Computed values

Task: estimate the r²SCAN+U result for Fe3Al2Si3O12 (space group Ia-3d).
Answer: net magnetic moment μ 0.0 μ_B/atom

Task: estimate the vdW-DF2 result for TiMn2 (space group P63/mmc).
Answer: net magnetic moment μ 0.2 μ_B/atom

Q: What does optB88-vdW give for MnSiO3 (space group P21/c) (remark: in its own antiferromagnetic order)?
A: The net magnetic moment μ is 0.0 μ_B/atom.

Task: estimate the HSE06+D3 result for C15 HfZn2 (space group Fd-3m).
Answer: net magnetic moment μ 0.4 μ_B/atom

Q: What does r2SCAN give for Pd2Si (space group P-62m)?
A: The net magnetic moment μ is 0.0 μ_B/atom.

Task: estimate the PBE+U result for perovskite rubidium trifluoromanganate (remark: in its own antiferromagnetic order).
Answer: net magnetic moment μ 0.0 μ_B/atom

Task: estimate the HSE06 result for chalcopyrite FeAgSe₂ (remark: in its own antiferromagnetic order).
Answer: net magnetic moment μ 0.0 μ_B/atom

Task: estimate the LAK result for Fe₂Ge₃ (space group P4̄c2).
Answer: net magnetic moment μ 0.0 μ_B/atom

Task: estimate the r²SCAN+D4 result for C40 VSi2 (space group P6422).
Answer: net magnetic moment μ 0.1 μ_B/atom

Q: What does vdW-DF2 give for gadolinium calcium oxoborate (space group Cm)?
A: The net magnetic moment μ is 0.4 μ_B/atom.

Task: estimate the BEEF-vdW result for vanadyl molybdate (space group P4/n) (remark: in its own antiferromagnetic order).
Answer: net magnetic moment μ 0.0 μ_B/atom

Q: What does vdW-DF3-opt2 give for dimolybdenum nitride (space group I4₁/amd)?
A: The net magnetic moment μ is 0.0 μ_B/atom.

Task: estimate the r²SCANh result for C14 Mn₂Sc (space group P6₃/mmc).
Answer: net magnetic moment μ 0.0 μ_B/atom

Q: What does AM05 give for hexagonal Laves phase Fe₂Sc (space group P6₃/mmc)?
A: The net magnetic moment μ is 0.8 μ_B/atom.
In experiments on it, the net moment is 0.967 μB/atom (at 4.2 K, by magnetometry).

Task: estimate the BLYP result for USi3 (space group Pm-3m).
Answer: net magnetic moment μ 0.0 μ_B/atom

Task: estimate the r2SCAN result for CdCl2-type nickel dichloride (remark: in its own antiferromagnetic order).
Answer: net magnetic moment μ 0.0 μ_B/atom

Task: estimate the rVV10 result for rock-salt uranium(III) nitride.
Answer: net magnetic moment μ 0.7 μ_B/atom

Task: estimate the AM05 result for B2 zirconium cobalt.
Answer: net magnetic moment μ 0.0 μ_B/atom

Q: What does AM05 give for CdCl2-type iron dichloride (remark: it relaxed far from the starting structure)?
A: The net magnetic moment μ is 1.3 μ_B/atom.
In the lab, FeCl2 (R-3m) shows a saturation moment per atom of 1.467 μB (single crystal, in a saturating field, 4.2 K, saturation magnetisation above the metamagnetic transition).

Task: estimate the r²SCAN+D3 result for Ga₄Mn (space group Im3̄m) (remark: in its own antiferromagnetic order).
Answer: net magnetic moment μ 0.0 μ_B/atom

Q: What does LDA give for chromic oxide (space group R3̄c) (remark: in its own antiferromagnetic order)?
A: The net magnetic moment μ is 0.0 μ_B/atom.

Q: What does r²SCAN+D4 give for XA-type CoFe₂Si?
A: The net magnetic moment μ is 1.3 μ_B/atom.
In experiments on CoFe2Si (F-43m), the saturation moment per atom is 1.248 μB (inverse Heusler Xa (Hg2CuTi type)).

Task: estimate the B3LYP result for post-perovskite calcium iridate (remark: in its own antiferromagnetic order).
Answer: net magnetic moment μ 0.0 μ_B/atom
Measurements on CaIrO3 (Cmcm) find a saturation moment per atom of 0.008 μB (polycrystal, 5 K, SQUID magnetometry).

Task: estimate the HSE06 result for chromium tetraphosphide (space group C2/c) (remark: in its own antiferromagnetic order).
Answer: net magnetic moment μ 0.0 μ_B/atom

Q: What does AM05 give for hcp holmium (remark: 4f moments left out)?
A: The net magnetic moment μ is 0.0 μ_B/atom.
Measurements on it find a saturation moment per atom of 10.34 μB (extrapolated to 0 K).

Task: estimate the r2SCAN result for NiWO4 (space group P2/c) (remark: in its own antiferromagnetic order).
Answer: net magnetic moment μ 0.0 μ_B/atom

Q: What does r²SCAN+D3 give for spinel cadmium thiochromite (remark: D3 may have made this false)?
A: The net magnetic moment μ is 0.9 μ_B/atom.
As measured, it has a saturation moment per atom of 0.843 μB (spinel).

Task: estimate the revTPSS result for D022 Pd₃Ta.
Answer: net magnetic moment μ 0.0 μ_B/atom

Q: What does BLYP give for monoclinic chromous sulfide (remark: in its own antiferromagnetic order)?
A: The net magnetic moment μ is 0.0 μ_B/atom.

Task: estimate the BEEF-vdW result for terbium iron garnet (TbIG) (remark: 4f moments left out).
Answer: net magnetic moment μ 0.2 μ_B/atom
As measured, Tb3Fe5O12 (Ia-3d) has a saturation moment per atom of 0.91 μB (garnet, 0 K).

Task: estimate the revPBE result for gamma′-tetrairon mononitride.
Answer: net magnetic moment μ 2.0 μ_B/atom
Experimentally, it has a saturation moment per atom of 1.74 μB (γ' perovskite-type, powder, 80 K, saturation magnetization).

Q: What does PBE+D3 give for Pb₂V₃O₁₈Se₅ (space group Pnma) (remark: D3 may have made this false; in its own antiferromagnetic order)?
A: The net magnetic moment μ is 0.0 μ_B/atom.